First-principles data

formula, symmetry, case, measured, theory, remark, ω_max(Γ) [cm^-1]
ZnGa2GeN4, I-42m, -, -, DFT-PBEsol, without LO-TO splitting, 713
SrRh2B2N, I4/mmm, at 5 GPa, -, DFT-PBEsol, without LO-TO splitting, 1226
LuTaO4, "P2/c, #13", "under uniaxial strain of +2.4% in the [010] direction, other dimensions fixed", -, hybrid DFT (HSE06), without LO-TO splitting, 820
CdSnTeO6, "P312, #149", -, -, DFT-PBEsol, without LO-TO splitting, 655
BaSrBi2S5, "Cm, #8", under +3.6% shear between [100] and [010], -, DFT-PBEsol, without LO-TO splitting, 271
Sn3CGe2, "I-4m2, #119", -, -, hybrid DFT (HSE06), without LO-TO splitting, 466
Sr6CuN, "C2/m, #12", -, -, PET-MAD-S 1.6 (machine-learned potential), without LO-TO splitting, 267
CdGa2O4, "P-42m, #111", "(001) biaxial strain, ε_∥ = +2.4%, ε_⊥ = 0", -, r2SCAN+D4, without LO-TO splitting, 667
cubic perovskite BaMoO3, Pm-3m, -2% uniaxial strain along [111], -, DFT-PBEsol, without LO-TO splitting, 576
Ag2SnH6, Fm-3m, -, -, DFT-PBEsol, without LO-TO splitting, 1208
Hg2Al, P21/m, on the lattice of Ag2Al, -, hybrid DFT (HSE06), without LO-TO splitting, 365
ilmenite CdSnO3, "R-3, #148", -0.75% [11-20] uniaxial strain, -, DFT-PBEsol, without LO-TO splitting, 598
Li2LaAlO4, "I-42m, #121", -, -, MACE-MPA-0 (machine-learned potential), without LO-TO splitting, 676
Sc2Pt3Zn, "P-3m1, #164", -, -, hybrid DFT (HSE06), without LO-TO splitting, 246
Ag2In, "Cmcm, #63", (001) in-plane biaxial strain of -0.75%, -, hybrid DFT (HSE06), without LO-TO splitting, 153
Mn3Ga2Al, "Cmmm, #65", under +3% shear between [010] and [001], -, DFT (r2SCAN), without LO-TO splitting, 329
Ga3AlPN3, Pm, -, -, DFT-PBEsol, without LO-TO splitting, 626
Hf2GaC, "R-3m, #166", -1.5% [11-20] uniaxial strain, -, SevenNet-l3i5 (machine-learned potential), without LO-TO splitting, 505
MgB2SeS3, "Cm, #8", (100) in-plane biaxial strain of +2.25%, -, PET-OMat-S+D3(BJ) (machine-learned potential), without LO-TO splitting, 747
Ca6PtAg, "Amm2, #38", "under uniaxial strain of +2.25% in the [010] direction, other dimensions fixed", -, DFT (r2SCAN), without LO-TO splitting, 194
Cu3PSe4, "P-43m, #215", (001) in-plane biaxial strain of -0.5%, -, DFT (r2SCAN), without LO-TO splitting, 321
ordered Sc0.6In0.2Ga0.2N, "R3m, #160", -, -, PET-OMAD-S (machine-learned potential), without LO-TO splitting, 655
Nb2FePtSn2, I-42d, -3% biaxial strain in the (100) plane, -, PET-OMat-S (machine-learned potential), without LO-TO splitting, 279
γ-Ge3N4, "Fd-3m, #227", +2% [001] uniaxial strain, "unstrained Ge3N4 (Fd-3m): highest zone-centre phonon 854 cm⁻¹ (polycrystal, Raman)", hybrid DFT (HSE06), without LO-TO splitting, 866